How well do first-principles methods describe CH3Cl3Te (P21/c)?

Volume: calculated: r²SCAN+rVV10 18.41 Å³/atom; r²SCAN+D3(BJ) 18.45 Å³/atom; PET-MAD-S 1.6+D3(BJ) (machine-learned potential) 18.78 Å³/atom; rev-vdW-DF2 18.52 Å³/atom | experiment: 18.84 Å³/atom (diffraction)